DFT results

Within r2SCAN+SOC, Na3LuF6 (R3) is found to have a ΔEf of -3.5 eV per atom.

Within r²SCAN, trigonal Au₂MgBaSi₂ (P-3m1, trigonal) is found to have a density of electronic states g(E) within roughly 0.2 eV on either side of the Fermi level of 0.403 states/eV per atom, a ħω_p (directional average) of 4.601 eV, a bare in-plane plasma frequency ωp,ab of 4.960 eV, a mean ρ0 × λ over crystal directions of 15.57 10⁻¹⁶ Ω m² and a basal-plane ρλ of 14.15 10⁻¹⁶ Ω m².

monoclinic ordered AgIn₀.₅Ga₀.₅SeTe (C2, monoclinic) (+1% biaxial strain in the (001) plane) was studied in HSE06, where its lowest optical-branch frequency at the BZ center (negative for an imaginary mode) equals 26.60 cm-1.

Within r2SCAN+D3(BJ), B2BrI5 (Pm) is found to have a lowest optical-branch frequency at the BZ center (negative for an imaginary mode) of 25.92 cm-1.

Within HSE06, rhombohedral Ga₂Zn₃O₆ (R3m, rhombohedral) is found to have a calculated minimum direct energy gap of 2.803 eV.

tetragonal SnCo₂Zr (I4/mmm, tetragonal) was studied in r²SCAN, where its mean atomic volume equals 15 A^3/atom. Measurements on SnCo2Zr (Fm-3m) find a volume of 15.13 Å³/atom (diffraction).

Within PBEsol, tetragonal PtLaGe₃ (I4mm, tetragonal) is found to have a lowest optical-branch frequency at the BZ center (negative for an imaginary mode) of 78.05 cm-1.

Within rVV10, monoclinic gallium monochloride (GaCl) (C2/m, monoclinic) (+3.6% shear strain between [100] and [010]) (remark: doubtful: it relaxed to a cell whose proportions differ from the given one's by over 8%) is found to have an E_strained − E_unstrained of 1.196 meV per atom and a tangential stress of 0.389 GPa.

CuGeSbTe (R3m) (+2.4% shear strain between [0001] and [11-20]) was studied in PET-OMAD-S (machine-learned potential) (remark: without LO-TO splitting), where its highest-frequency Γ mode without LO–TO splitting equals 231 cm-1.

tetragonal PbHgCu₂Te₄ (I-42m, tetragonal) was studied in PBEsol (remark: metallic, and in good metals electrons carry most of the heat; the lattice part leaves out scattering by electrons, so may be too high), where its lowest optical-branch frequency at the BZ center (negative for an imaginary mode) equals 36.10 cm-1, its directionally averaged lattice thermal conductivity κL at 300 K equals 2.402 W/(m·K), its lattice thermal conductivity perpendicular to the c axis at 300 K equals 2.633 W/(m·K), its lattice contribution to the c-axis thermal conductivity at 300 K equals 1.940 W/(m·K) and its average lattice thermal conductivity of the isotopically pure crystal at 300 K equals 2.415 W/(m·K).

Within HSE06, MgZn3Se3Te (P3m1) (remark: without LO-TO splitting) is found to have a highest-frequency Γ mode without LO–TO splitting of 303 cm-1.

Within PBEsol, tetragonal Au₃Mn₂Mg (P4/mmm, tetragonal) (remark: not the ground state) is found to have a K0 of 119 GPa.

Mn2P (I4/mcm) (+2.4% shear strain between [001] and [110]) was studied in optB86b-vdW, where its density of electronic states g(E) within roughly 0.2 eV on either side of the Fermi level equals 1.211 states/eV per atom, its E_strained − E_unstrained equals 1.843 meV per atom and its tangential stress equals 2.244 GPa.

monoclinic GaAl₂Ag₃O₆ (C2/m, monoclinic) was studied in r²SCAN, where its mean atomic volume equals 11 A^3/atom.

orthorhombic NiIrSr (Imma, orthorhombic) was studied in SevenNet-0 (machine-learned potential), where its mean atomic volume equals 18 A^3/atom.

Within MACE-MPA-0+D3(BJ) (machine-learned potential), AuGaSTe (Cc) is found to have a Voigt–Reuss–Hill shear modulus of 14.73 GPa, a Hill Young's modulus EH of 38.21 GPa, a Voigt-Reuss-Hill Poisson ratio ν_VRH of 0.297, a longitudinal wave velocity of the polycrystalline aggregate of 2.676 km/s, a transverse sound velocity vt of the polycrystalline aggregate of 1.439 km/s and a Debye temperature from elastic wave velocities of 163.9 K.

Within LDA, orthorhombic ordered W₀.₇₅Mo₀.₂₅Ta₂ (Immm, orthorhombic) is found to have a density of electronic states g(E) within roughly 0.4 eV on either side of the Fermi level of 0.962 states/eV per atom.

rhombohedral NbInMg₂O₆ (R3, rhombohedral) was studied in r²SCAN, where its K0 equals 165 GPa.

tetragonal AuCuPb₂O₄ (P4/mmm, tetragonal) was studied in HSE06, where its calculated energy gap equals 0.0 eV.

orthorhombic Al₂NiLa (Cmcm, orthorhombic) was studied in PET-OMat-S (machine-learned potential), where its K0 equals 77 GPa.

Within r2SCAN+D3(BJ)-ATM, monoclinic scandium sesquisulfide (Sc₂S₃) (P2₁/m, monoclinic) is found to have a static k value of 16.

Rb2ZrCl2I4 (C2/m) was studied in HSE06, where its mean atomic volume equals 40 A^3/atom.

tetragonal In₂AgCuS₄ (I-4, tetragonal) was studied in r²SCAN (remark: doubtful: it includes the strain energy of another functional's geometry), where its mixing enthalpy with respect to I-42d CuInS₂ and I-42d AgInS₂ equals 5.487 meV per atom.

Within mBJ, rhombohedral Au₃La₃SbAs₂H₃ (R3, rhombohedral) is found to have a directionally averaged hole effective mass (harmonic mean) of 0.282 mₑ.